At the DFT (PBEsol) level, Nb2O8TaW in Pmmm shows a heat of formation of -2.47 eV atom⁻¹.
At the DFT (PBE) level, Al2InO6Sc in P2_1/c ((001) in-plane biaxial strain of +1%, no out-of-plane cell relaxation) shows an elastic strain energy of 1.989 meV/atom and an average in-plane normal stress (+ tensile, − compressive) of 2.787 GPa.
According to DFT (PBEsol), SmCo2Al3 in P6/mmm has a lattice parameter a of 5.383 Å, a length of lattice vector c of 3.774 Å, a calculated density of 6.123 g/cc, a mean NN distance of 2.555 Å, a minimum distance from Co to its nearest neighbors of 2.444 Å and a first-shell Co bond distance (max.) of 2.444 Å.
At the rev-vdW-DF2 level, B2NSb in P-3m1 shows a density of states within about 0.2 eV of the Fermi energy of 0.277 states/eV per atom and a Fermi velocity averaged over the Fermi surface of 10.00 10⁵ m/s.
At the r2SCAN meta-GGA level, δ-NNb shows a volume of 10.7 A^3/atom. Experimentally, it has a volume of 10.52 Å³/atom (diffraction).
According to HSE06@PBE, Be2CdHgS4 in P3m1 (under uniaxial strain of +1.5% in the [0001] direction) has a calculated minimum vertical band gap of 1.713 eV.
At the DFT (PBEsol) level, cubic antiperovskite CMn3Zn (ferromagnetic) shows a density of states within about 0.4 eV of the Fermi energy of 0.761 states/eV per atom, a spin polarisation of the electronic states near the Fermi level of -34.35 % and a largest on-site spin moment of 2.093 μ_B. Experimentally, CMn3Zn (cubic, Pm-3m) has an ordered moment of 1.6 μB (for Mn, ferromagnetic cubic phase, between 233 K and 380 K).
According to DFT (PBE), AlGa5P6 in Cm (under uniaxial strain of -3% in the [010] direction) has a lattice parameter a of 12.95 Å, a lattice parameter b of 3.777 Å, a length of lattice vector c of 11.14 Å, a calculated density of 3.792 g/cc, a mean NN distance of 2.360 Å and a minimum distance from P to its nearest neighbors of 2.358 Å.
According to r2SCAN meta-GGA, B2Al3P4As in R3m has a harmonic mean of the directional hole effective masses of 0.363 m_e.
At the DFT-LDA level, FeB-type SiTi shows a lattice parameter a of 6.408 Å, a lattice parameter b of 3.594 Å, a length of lattice vector c of 4.929 Å, a calculated density of 4.445 g/cc and a mean NN distance of 2.450 Å. In the lab, it shows a = 6.55, b = 3.64, c = 4.99 Å (published cell of synthetic SiTi, on the paper's own axes) and a density of 4.24 g/cm³ (yeite, FeB type, single crystal, calculated from EBSD cell and empirical formula).
According to WC, MoRu4 in P-6m2 ((0001) plane strained biaxially by -1%) has a density of states within about 0.2 eV of the Fermi energy of 0.937 states/eV per atom.
At the rev-vdW-DF2 level, O5Se4W3 in Amm2 shows a calculated density of 5.859 g/cc, a mean NN distance of 2.030 Å, a lattice parameter a of 3.767 Å, a lattice parameter b of 7.576 Å, a length of lattice vector c of 18.82 Å and an avg. 1NN shell distance (Se site) of 2.414 Å.